| Compound | Space group | System | Theory | Result | expt. |
|---|---|---|---|---|---|
| K2PtP2 | Cmcm | - | r2SCAN | density 4.08 g/cm³; cohesive energy 3.25 eV/atom; states at Fermi level 0.377 per eV per atom | - |
| CaCl2-type CaBr2 | Pnnm | - | PBE | density 3.24 g/cm³; energy above competing phases 20 meV/atom; cohesive energy 3.60 eV/atom | density = 3.35 g/cm³ (298 K), cohesive energy = 3.76 eV per atom (heats of formation) |
| NaWSbO6 | P21 | - | r2SCAN | calculated band gap 2.99 eV | - |
| ScVWO7 | P31c | - | r2SCAN | volume 19.6 Å³/atom | - |
| Cs2SnO2S | Cmcm | - | r2SCAN+rVV10 | net magnetic moment 0.00 μB/atom | - |
| ordered CI6.5Cl2.5 | P1 | - | r2SCAN+D4 | calculated band gap 1.29 eV | - |
| LiCrW2O8 | P2 | - | r2SCAN | net magnetic moment 0.00 μB/atom | - |
| Nb2Pd2In | P4/mbm | - | r2SCAN | shear modulus 39 GPa; Young's modulus 109 GPa | - |
| Cs2NaAcCl6 | Fm-3m | - | r2SCAN0 | calculated least direct gap 7.51 eV; density 3.48 g/cm³; energy above competing phases 43 meV/atom | - |
| RbCoCrF6 | F-43m | - | r2SCAN | formation energy -2.81 eV/atom | - |
| CoNiB | P4/mbm | - | r2SCAN | volume 8.6 Å³/atom | - |
| TiAl2 | Fd-3m | - | r2SCAN | net magnetic moment 0.00 μB/atom | - |
| Lu2ZrS4 | P2/m | - | r2SCAN | shear modulus 56 GPa; Young's modulus 138 GPa | - |
| Pb3IF5 | P-6m2 | - | PBE | density 7.08 g/cm³; energy above competing phases 91 meV/atom; cohesive energy 3.77 eV/atom | - |
| Cs2NaAgCl6 | Fm-3m | - | HSE06 | calculated band gap 1.19 eV | - |
| Mn2Co3NiSi2 | P4/nmm | - | r2SCAN | calculated band gap 0.00 eV | - |
| Ca2Ni3Ge2 | R-3m | - | r2SCAN | net magnetic moment 0.00 μB/atom | - |
| LiFe2F6 | C2 | - | r2SCAN | largest atomic moment 3.77 μB; magnetisation 0.35 T; size of the spin polarisation at Fermi level 60 %; lead of parallel spins over the best other order -16 meV per magnetic atom | - |
| Kurrol's salt (sodium metaphosphate) | P21/c | - | DD-r2SCANH | excess of the least direct gap over the band gap by DD-r2SCANH 0.00 eV | - |
| thorium nitride chloride (ThNCl) | P4/nmm | - | HSE06+D3 | net magnetic moment 0.00 μB/atom | - |
| LiErMg3O5 | Imm2 | - | r2SCAN | volume 10.3 Å³/atom | - |
| orthorhombic calcium manganese oxide | - | - | HSE06 | narrowing of the HSE06 gap on aligning the spins 0.75 eV; HSE06 gap with parallel spins 1.80 eV | - |
| NaNi2TeO6 | P1 | - | r2SCAN+rVV10 | largest atomic moment 1.61 μB; magnetisation 0.00 T; lead of parallel spins over the best other order -7 meV per magnetic atom | - |
| calcium hafnium oxide (CaHfO3) | Imma | - | r2SCAN | net magnetic moment 0.00 μB/atom | - |
| half-Heusler ErNiSb | F-43m | - | r2SCAN+rVV10 | formation energy -1.01 eV/atom | - |
| Cs3BaBr5 | C2/c | - | r2SCAN+rVV10 | formation energy -2.17 eV/atom | - |
| potassium metaarsenate (KAsO3) | P212121 | - | r2SCAN | volume 17.6 Å³/atom | KAsO3 (P21/c): volume = 17.39 Å³/atom (300 K, diffraction) |
| MoMn3B4 | Pm | - | PBE | formation energy -0.45 eV/atom | - |
| strontium hydroxide fluoride (Sr(OH)F) | Cm | - | r2SCAN+rVV10 | formation energy -2.83 eV/atom | - |
| PtAu7In2 | Amm2 | spin-unpolarized | r2SCAN | formation energy -0.14 eV/atom | - |
| Ge2V3O10 | P42/mnm | - | r2SCAN+U | net magnetic moment 0.00 μB/atom | - |
| KCrCl3 | I4/mcm | - | r2SCAN+U | largest atomic moment 3.48 μB; magnetisation 0.38 T; size of the spin polarisation at Fermi level 100 %; lead of parallel spins over the best other order 9 meV per magnetic atom | - |